Calculated properties

Within DFT-LDA, InGaS2Se (space group Cm) (remark: doubtful: it includes the strain energy of another functional's geometry) is found to have a ΔH$_{f}$ of -0.60 eV/atom.
Sc4SnB2Se (space group P-6m2) was studied in DFT (PBEsol) (remark: without LO-TO splitting), where its top zone-centre optical mode equals 549 cm⁻¹.
Within HSE06 hybrid DFT, In$_{2}$Al$_{3}$GaAs$_{4}$P$_{2}$ (space group Cm, No. 8) (3 GPa) (remark: without LO-TO splitting) is found to have a top zone-centre optical mode of 410 cm⁻¹.
InAuSb$_{2}$ (space group Pmm2, No. 25) was studied in HSE06 hybrid DFT, where its V/N equals 24.9 A^3/atom.
NbPd$_{2}$ (space group Immm, No. 71) (4 GPa) was studied in HSE06 hybrid DFT, where its DOS within ~0.2 eV of E$_{F}$ equals 0.476 states/eV per atom and its average electron speed at the Fermi level equals 6.906 10⁵ m/s.
Within r2SCAN meta-GGA, ordered Hg$_{0.6}$Zn$_{0.4}$Te (space group I$\bar{4}$m2, No. 119) (-1.2% [001] uniaxial strain) is found to have a frequency of the lowest Γ-point optical mode (negative values denote imaginary frequencies) of 16.72 cm⁻¹.
Ga$_{2}$Al$_{3}$As$_{4}$P (space group R3m, No. 160) was studied in r2SCAN meta-GGA, where its frequency of the lowest Γ-point optical mode (negative values denote imaginary frequencies) equals 52.64 cm⁻¹, its orientation-averaged phonon thermal conductivity at 300 K equals 33.81 W/m-K, its κ$_{L}$ (⊥ c, 300 K) equals 40.99 W/m-K and its lattice thermal conductivity (κ$_{xx}$ + κ$_{yy}$ + κ$_{zz}$)/3 at 300 K with one isotope per element equals 34.22 W/m-K.
KLu2FeS6 (space group R-3) was studied in DFT (PBEsol), where its magnetic moment per atom equals 0.26 μB/atom.
SrBaNBr (space group R-3m) was studied in DFT-LDA, where its frequency of the lowest Γ-point optical mode (negative values denote imaginary frequencies) equals 39.41 cm⁻¹.
Ga$_{7}$AlAs$_{7}$P (space group R3m, No. 160) was studied in r2SCAN meta-GGA, where its ΔH$_{f}$ equals -0.48 eV/atom.
Within BLYP, CaCuGa$_{6}$ (space group P4/mmm, No. 123) is found to have a calculated energy gap of 0.00 eV.
Cs4Mg2Cd2AsP3 (space group Fmm2) was studied in HSE06 hybrid DFT, where its formation energy referenced to the P$\bar{4}$m2 phases of Cs$_{2}$MgCdP$_{2}$ and Cs$_{2}$MgCdAs$_{2}$ equals 1.737 meV/atom.
Within rev-vdW-DF2, ScZrIn (space group P63/mmc) is found to have a DOS within ~0.2 eV of E$_{F}$ of 1.444 states/eV per atom.
Ca$_{2}$Ta$_{2}$O$_{7}$ (space group Fd$\bar{3}$m, No. 227) (-1.5% [111] uniaxial strain) was studied in MS0, where its V/N equals 12.9 A^3/atom. When unstrained Ca2Ta2O7 (Fd-3m) is measured, the volume is 12.67 Å³/atom (diffraction).
chalcopyrite AgGaS$_{2}$ (-4.5% biaxial strain parallel to (001), zero out-of-plane strain) was studied in MACE-MPA-0 (machine-learned potential), where its strain energy E$_{s}$ equals 40.88 meV/atom and its average in-plane stress (tensile positive) equals -7.320 GPa.
Zr$_{2}$CoSi$_{2}$ (space group Immm, No. 71) was studied in BEEF-vdW, where its DOS within ~0.2 eV of E$_{F}$ equals 0.648 states/eV per atom.
TaSi$_{5}$C$_{6}$ (space group P3m1, No. 156) was studied in HSE06 hybrid DFT, where its DOS within ~0.4 eV of E$_{F}$ equals 0.126 states/eV per atom.
AsSCl (space group P3m1) was studied in MVS, where its orientationally averaged effective hole mass (harmonic average) equals 1.221 mₑ.
VMo2N3 (space group R32) was studied in HSE12, where its DOS within ~0.2 eV of E$_{F}$ equals 0.366 states/eV per atom.
Within DFT (PBEsol), Au$_{2}$GaAlO$_{4}$ (space group Pnnm, No. 58) is found to have a frequency of the lowest Γ-point optical mode (negative values denote imaginary frequencies) of 56.28 cm⁻¹.
Within r2SCAN meta-GGA, Li2AlO2F (space group P-3m1) is found to have an orientation-averaged phonon thermal conductivity at 300 K of 17.16 W/m-K, a κ$_{L}$ (⊥ c, 300 K) of 21.84 W/m-K, a phonon thermal conductivity along the c-axis at 300 K of 7.796 W/m-K and a lattice thermal conductivity (κ$_{xx}$ + κ$_{yy}$ + κ$_{zz}$)/3 at 300 K with one isotope per element of 17.58 W/m-K.
Within DFT-LDA, K$_{4}$Na$_{2}$PAs (space group P$\bar{6}$m2, No. 187) is found to have a calculated smallest valence-to-conduction band gap at the same k-point of 0.382 eV.
Sc4Ru3In (space group P4/mmm) was studied in PET-OMat-S (machine-learned potential) (remark: without LO-TO splitting), where its top zone-centre optical mode equals 291 cm⁻¹.
BN (space group P-6m2) (+1.5% uniaxial strain along [0001]) was studied in vdW-DF-cx, where its calculated energy gap equals 4.19 eV. As measured, unstrained BN (P-6m2) has an optical gap of 6.04 eV (deep-UV cryogenic micro-photoluminescence of the exciton).